At the DFT (PBEsol) level, CoAu5 in P4/mmm (biaxial ε∥ = -0.75%, (001) plane) shows a lattice constant a of 2.818 Å, a lattice constant c of 12.03 Å, a density of 18.14 g/cm³, a mean distance to the nearest neighbour of 2.737 Å, a shortest distance from Au to its first shell of neighbours of 2.656 Å and a longest distance from Au to its first shell of neighbours of 2.923 Å.
At the SevenNet-l3i5 (machine-learned potential) level, CrPtPdNi in P2/m (biaxial ε∥ = +0.8%, (010) plane) shows a volume of 14 Å³/atom.
According to hybrid DFT (HSE06), copper(II) molybdate in Cmcm (uniaxial [100] strain of +1.6%) has a lattice constant a of 5.722 Å, a lattice constant b of 9.328 Å, a lattice constant c of 5.923 Å, a density of 4.696 g/cm³, a mean distance to the nearest neighbour of 1.798 Å and a shortest distance from O to its first shell of neighbours of 1.696 Å.
At the BEEF-vdW level, La4N2O3 in C2/m shows a calculated band gap of 1.8 eV.
At the DFT (r2SCAN) level, In2BP2As in Cm shows a density of 4.965 g/cm³, a mean distance to the nearest neighbour of 2.211 Å, a lattice constant a of 12.95 Å, a lattice constant b of 3.815 Å, a lattice constant c of 5.663 Å and a β of the conventional cell of 115.5 °.
At the v2-sregTM level, Ge2Sn2STe3 in P4mm (remark: doubtful) shows an extinction coefficient at 589 nm of 4.505.
According to hybrid DFT (HSE06), Ta3Zr2Fe2 in C2/m has a calculated band gap of 0.0 eV.
At the vdW-DF level, CrP2 in P-6m2 (remark: doubtful: the gap is so narrow that the bands may be crossed or inverted) shows a calculated band gap of 0.1 eV.
At the DFT (PBEsol) level, tantalum mononitride in P63/mmc (at p = 1.5 GPa) shows a density of states within about 0.2 eV of the Fermi level of 0.259 states/eV per atom and a mean Fermi velocity of 4.867 10⁵ m/s.
According to v2-sregTM, PuGaSn in P6/mmm has a magnetic moment of 1.9 μB/atom.
According to DFT (PBEsol), palladium(II) sulfide in P63/mmc has a volume of 16 Å³/atom. As measured, PdS (P42/m) has a volume of 17.08 Å³/atom (diffraction).
According to SevenNet-l3i5 (machine-learned potential), CsCrSb2S7 in C2 has a volume of 33 Å³/atom.